InZrN2 (space group P4/nmm, No. 129), m/n superlattice, m = 2, n = 2
functional: DFT-LDA
density of states within about 0.4 eV of the Fermi level: 0.198 states/eV per atom

SrGe4 (space group I4/mmm)
functional: GGA-PBEsol
lowest optical phonon at the zone centre (negative if imaginary): 60.77 cm⁻¹

half-Heusler NiTiGe
functional: GGA-PBEsol
elastic constant C44: 99.92 GPa
Poisson's ratio (Hill average): 0.262
longitudinal speed of sound in a polycrystal: 6.421 km/s
transverse speed of sound in a polycrystal: 3.644 km/s
elastic Debye temperature: 493.9 K

Al6WZr (space group P4/mmm, No. 123)
functional: SevenNet-l3i5 (machine-learned potential)
shear modulus (Hill average): 43.63 GPa
Young's modulus (Hill average): 117.6 GPa
elastic constant C11: 166.4 GPa
elastic constant C12: 142.6 GPa
elastic constant C13: 81.92 GPa
elastic constant C33: 210.7 GPa

β-H2CdO2
functional: r2SCAN+D3(BJ)
hole mass (harmonic mean over directions): 1.144 m_e

MgZnO2 (space group R-3m), +1.6% uniaxial strain along [1-100], other dimensions held
functional: GGA-PBEsol
lowest optical phonon at the zone centre (negative if imaginary): 151.0 cm⁻¹

Au4Sc (space group I4/m, No. 87)
functional: DFT-LDA
formation energy: -0.62 eV/atom
observed: formation enthalpy = -286.5 kJ/mol (high-temperature direct synthesis calorimetry)

HfOS (space group P213)
functional: DFT-LDA
volume: 14.6 Å³/atom

zinc-blende AlAs (space group F-43m)
functional: GFN1-xTB (tight binding)
volume: 21.7 Å³/atom
observed: volume = 22.67 Å³/atom (diffraction)

ZrHfBSi (space group P4/mmm, No. 123)
functional: MACE-MPA-0 (machine-learned potential)
bulk modulus: 142 GPa

T2-Al2MgC2, uniaxial strain ∥ [11-20]: +1%
functional: GGA-PBE
energy relative to the unstrained cell: 0.833 meV/atom
uniaxial stress, positive in tension: 2.364 GPa

rocksalt MgS, uniaxial strain ∥ [001]: +1%
functional: r²SCAN
volume: 17.6 Å³/atom
observed: unstrained MgS (Fm-3m): volume = 17.61 Å³/atom (diffraction)